According to r²SCAN, tetragonal CoAuP (#129) has an atomic volume of 14 Å³ per atom.

At the LDA level, In2Al3P4Sb (Cm) (remark: doubtful: it includes the strain energy of another functional's geometry) shows a ΔH_f of -0.4 eV/atom.

At the DSH+SOC level, rhombohedral InGa6P7 (#160) ((0001) biaxial strain, ε_∥ = +2%, ε_⊥ = 0) shows a calculated minimum direct band gap of 1.914 eV.

According to LDA, cubic La3YO (#221) (at a pressure of 1.5 GPa) has an atomic volume of 26 Å³ per atom.

According to SevenNet-l3i5+D3(BJ) (machine-learned potential), Ca2ZnO2ClBr (I4mm) has a C44 of 25.46 GPa, a Voigt-Reuss-Hill Poisson ratio ν_VRH of 0.259, a polycrystalline longitudinal sound velocity of 4.969 km s⁻¹, an isotropic aggregate V_S of 2.834 km s⁻¹ and a Debye temperature Θ_D from the average sound velocity of 363.0 K.

At the GGA-PBEsol level, orthorhombic ZrCu2Ni2Ga (#44) (+0.5% (001) biaxial strain) shows an atomic volume of 13 Å³ per atom.

According to PBEsol+D3(BJ), tetragonal RbKLi2Se2 (#99) (+1.5% (110) biaxial strain) has an atomic volume of 24 Å³ per atom.

According to r²SCAN, tetragonal Hg2SiS4 (#82) has an ε_s of 16.

According to HSE12s, tetragonal Nb3Cu2 (#139) has a calculated band gap of 0.0 eV.

According to HSE, hexagonal CuSnAs (#186) (remark: without LO-TO splitting) has a highest-frequency Γ mode without LO–TO splitting of 220 cm^-1.

At the r²SCAN level, monoclinic K2HfF4Cl2 (#12) shows an ε_s of 7.

According to GGA-PBEsol, tetragonal AgCuSb (#129) has a calculated band gap of 0.0 eV.

According to GGA-PBEsol, cubic ordered Cd0.75Hg0.25Te (#215) (remark: without LO-TO splitting) has a highest-frequency Γ mode without LO–TO splitting of 147 cm^-1.

According to r²SCAN, trigonal GeSiC (#156) (at a pressure of 12 GPa) has a density of states within about 0.2 eV of the Fermi energy of 0.177 states/eV per atom.

At the PET-MAD-S 1.6 (machine-learned potential) level, α-boron suboxide (at a pressure of 4 GPa) shows an average κ_L at 300 K of 152.5 W/m·K, a κ_L (⊥ c, 300 K) of 166.5 W/m·K, a phonon thermal conductivity along the c-axis at 300 K of 124.5 W/m·K and a direction-averaged lattice contribution to the thermal conductivity at 300 K with every element isotopically pure of 174.3 W/m·K.

According to GGA-PBEsol, orthorhombic Ti3Zn2In (#65) (remark: without LO-TO splitting) has a highest-frequency Γ mode without LO–TO splitting of 263 cm^-1.

At the HSE level, rhombohedral gallium (#166) (remark: without LO-TO splitting) shows a highest-frequency Γ mode without LO–TO splitting of 280 cm^-1. In experiments on Ga (Cmce), the highest zone-centre phonon is 246 cm⁻¹ (Raman scattering).

At the SevenNet-l3i5 (machine-learned potential) level, tetragonal CaGa2SiN4 (#121) shows a bulk modulus K of 143 GPa.

According to HSE, Y2Pt2Cd (C2/m) has a density of states within about 0.4 eV of the Fermi energy of 0.461 states/eV per atom.

At the GGA-PBEsol level, tetragonal Y3Ir2Pd (#123) (remark: without LO-TO splitting) shows a highest-frequency Γ mode without LO–TO splitting of 200 cm^-1.

At the HSE level, orthorhombic BaVN3 (#63) (at a pressure of 4 GPa) shows an atomic volume of 15 Å³ per atom.

At the r²SCAN level, LiAgCu (P3m1) shows a basal-plane ρλ of 7.340 10⁻¹⁶ Ω m² and a product of resistivity and electron mean free path along the c direction of 16.86 10⁻¹⁶ Ω m².

According to optB88-vdW, trigonal ReMoS3Te (#156) (at a pressure of 6 GPa) has a min. optical phonon freq. at Γ (imag. as negative) of 37.79 cm^-1.

According to PET-OMat-S (machine-learned potential), orthorhombic Cu2SnTe3 (#44) (at a pressure of 1.5 GPa) has an atomic volume of 29 Å³ per atom.

At the GGA-PBEsol level, cubic MgScIrGe (#216) shows a min. optical phonon freq. at Γ (imag. as negative) of 122.6 cm^-1.

According to evGW@r2SCAN, rhombohedral aluminum oxide (#148) has a calculated band gap of 9.7 eV. Experiment gives Al2O3 (phase not stated) a band gap of 8.8 eV (direct).

At the GFN1-xTB (tight binding) level, B3 beryllium telluride ([110]–[001] shear strain: +1.5%) (remark: without LO-TO splitting) shows a highest-frequency Γ mode without LO–TO splitting of 632 cm^-1. Experiment gives BeTe (F-43m) a highest zone-centre phonon of 461 cm⁻¹ (film, Raman scattering).

At the AM05+U level, trigonal AgCuCl6 (#149) shows an atomic volume of 21 Å³ per atom.

According to GGA-PBEsol, hexagonal LiNbTe2 (#194) has a C13 of 34.93 GPa, a C33 of 76.33 GPa, a C44 of 36.63 GPa, a Voigt-Reuss-Hill Poisson ratio ν_VRH of 0.232, a polycrystalline longitudinal sound velocity of 3.937 km s⁻¹ and an isotropic aggregate V_S of 2.325 km s⁻¹.

According to HSE, InAl2P2Sb (I-4m2) has a calculated band gap of 1.6 eV.

According to HSE, monoclinic BAl2N3 (#9) has a calculated minimum direct band gap of 4.600 eV.

At the HSE level, orthorhombic KRb3Pd2H4 (#38) shows a min. optical phonon freq. at Γ (imag. as negative) of 42.40 cm^-1.